Benchmark for C11H10O2 (P-1)

Volume: lab: 9.74 Å³/atom (150 K, diffraction); 9.62 Å³/atom (293 K, diffraction) | calculated: r2SCAN+rVV10 8.78 Å³/atom